| crystal | symmetry | case | measured | functional | remark | result |
|---|---|---|---|---|---|---|
| delta-tungsten mononitride | - | biaxial ε∥ = -1.6%, (0001) plane | - | PBE+SOC | - | DOS near EF (about ±0.2 eV) 0.509 states/eV per atom; mean carrier speed at the Fermi energy 6.869 10⁵ m/s |
| IrPtSi₂ | Pmn2₁ | - | - | LDA | - | DOS near EF (about ±0.2 eV) 0.137 states/eV per atom |
| GaAlNAs | P3m1 | on the lattice of GaAlNP | - | PBE | - | DOS near EF (about ±0.2 eV) 0.099 states/eV per atom |
| WTiN₂ | P3̄m1 | in the unit cell of WMoN₂ | - | PBEsol | - | DOS near EF (about ±0.2 eV) 0.211 states/eV per atom; mean carrier speed at the Fermi energy 4.095 10⁵ m/s |
| CrZrHfN3 | I4mm | - | - | BLYP | - | DOS near EF (about ±0.2 eV) 0.320 states/eV per atom; spin polarisation near the Fermi level 3.61 %; maximum local spin moment 2.759 μB |
| YPt2Ga2 | I4/mmm | -4.5% biaxial strain in the (110) plane | - | r2SCAN | - | DOS near EF (about ±0.2 eV) 0.459 states/eV per atom |
| Fe₂PtNi₅ | Pmmm | - | - | rev-vdW-DF2 | - | DOS near EF (about ±0.2 eV) 0.866 states/eV per atom; spin polarisation near the Fermi level -60.15 %; maximum local spin moment 2.937 μB |
| Ba2ZrTiSe6 | P-3m1 | at 1.5 GPa | - | RPBE | - | DOS near EF (about ±0.2 eV) 0.301 states/eV per atom |
| ordered Zr₀.₅Ti₀.₅Ge | Pmn2₁ | in the unit cell of ZrTiSi₂ | - | PW91 | - | DOS near EF (about ±0.2 eV) 0.270 states/eV per atom |
| BiFeO₃ (bismuth iron oxide) | R3c | - | ordered moment = 3.75 μB (R3c, for Fe) | PBEsol | not the ground state | DOS near EF (about ±0.2 eV) 0.604 states/eV per atom; spin polarisation near the Fermi level -64.03 %; maximum local spin moment 2.795 μB |
| Sr2HfRuO6 | C2/m | +4.5% biaxial strain in the (001) plane | - | PBEsol | - | DOS near EF (about ±0.2 eV) 0.276 states/eV per atom; spin polarisation near the Fermi level -96.05 %; maximum local spin moment 1.074 μB; strain-induced change in total energy 39.18 meV per atom; average in-plane normal stress (+ tensile, − compressive) 10.90 GPa |
| ZnSiN₂ (zinc silicon nitride) | P6̄m2 | - | - | LDA (VWN) | - | DOS near EF (about ±0.2 eV) 0.390 states/eV per atom |
| TiTa6 | R-3 | +0.75% biaxial strain in the (0001) plane | - | PBEsol | - | DOS near EF (about ±0.2 eV) 1.505 states/eV per atom; average in-plane normal stress (+ tensile, − compressive) 1.782 GPa |
| ThSb₂ (thorium diantimonide) | P4/nmm | - | - | PBEsol | - | DOS near EF (about ±0.2 eV) 0.391 states/eV per atom |
| Co₂Pd | I4/mcm | - | - | vdW-DF-C09 | - | DOS near EF (about ±0.2 eV) 1.231 states/eV per atom; spin polarisation near the Fermi level -77.02 %; maximum local spin moment 1.820 μB |
| Ba₂TaSnO₆ | P4/mmm | biaxial ε∥ = +2.4%, (100) plane | - | PBE | - | DOS near EF (about ±0.2 eV) 0.091 states/eV per atom |
| GeSi₃C₃Sn | P3m1 | at p = 3 GPa | - | LDA | - | DOS near EF (about ±0.2 eV) 0.170 states/eV per atom |
| IrCoTiSi₆ | P3m1 | at p = 4.5 GPa | - | PBEsol | - | DOS near EF (about ±0.2 eV) 0.381 states/eV per atom |
| Ti₆GaBSb | P6̄ | at p = 12 GPa | - | PBE | - | DOS near EF (about ±0.2 eV) 0.627 states/eV per atom |
| Ti₂Nb₃Mo₃ | Pmm2 | biaxial ε∥ = -1.2%, (010) plane | - | rev-vdW-DF2 | - | DOS near EF (about ±0.2 eV) 1.167 states/eV per atom |
| ZnSiBi₂ | R3m | - | - | SCAN | - | DOS near EF (about ±0.2 eV) 0.253 states/eV per atom; mean carrier speed at the Fermi energy 5.052 10⁵ m/s |
| vacancy-ordered double perovskite cesium hexachlorotungstate(IV) | - | - | - | revTPSS | - | DOS near EF (about ±0.2 eV) 1.433 states/eV per atom |
| TaCrC₂ | R3̄m | - | - | LAK | - | DOS near EF (about ±0.2 eV) 0.333 states/eV per atom; mean carrier speed at the Fermi energy 5.355 10⁵ m/s; spin polarisation near the Fermi level 30.26 %; maximum local spin moment 2.349 μB |
| MoHfP2 | P-3m1 | +3.6% uniaxial strain along [11-20], other dimensions held | - | LDA | - | DOS near EF (about ±0.2 eV) 0.450 states/eV per atom |
| rock-salt chromium(III) nitride | Fm3̄m | - | Young's modulus = 400 GPa (B1-NaCl); CrN (Fm-3m): C11 = 540 GPa (film, X-ray diffraction strain analysis of a polycrystalline coating) | LDA | not the ground state | DOS near EF (about ±0.2 eV) 0.874 states/eV per atom; mean carrier speed at the Fermi energy 3.399 10⁵ m/s; spin polarisation near the Fermi level 13.52 %; G_VRH 115.7 GPa; Young's modulus (Voigt–Reuss–Hill average) 312.4 GPa; C11 656.1 GPa |
| Ca₃Mg | Fm3̄m | - | - | rSCAN | - | DOS near EF (about ±0.2 eV) 1.074 states/eV per atom; mean carrier speed at the Fermi energy 3.591 10⁵ m/s |
| L10 NiCu | - | - | - | rSCAN | doubtful | DOS near EF (about ±0.2 eV) 0.968 states/eV per atom |
| VCr3B3C | Amm2 | +1.6% biaxial strain in the (001) plane | - | PW91 | - | DOS near EF (about ±0.2 eV) 0.685 states/eV per atom |
| Mg₂CeLa | Fm3̄m | biaxial ε∥ = -1%, (001) plane | - | PBEsol | doubtful | DOS near EF (about ±0.2 eV) 2.592 states/eV per atom; spin polarisation near the Fermi level 58.22 % |
| PtNi₅ | P3̄m1 | - | - | r2SCAN | - | DOS near EF (about ±0.2 eV) 1.059 states/eV per atom; spin polarisation near the Fermi level -72.36 %; maximum local spin moment 0.815 μB |
| CoGe2 | P-3m1 | - | - | SCAN | - | DOS near EF (about ±0.2 eV) 0.561 states/eV per atom; spin polarisation near the Fermi level -43.58 %; maximum local spin moment 0.993 μB |
| MnFePtPd5 | Pmmm | on the lattice of MnFePtNi5 | - | PBEsol | - | DOS near EF (about ±0.2 eV) 0.711 states/eV per atom; spin polarisation near the Fermi level -2.97 %; maximum local spin moment 3.396 μB |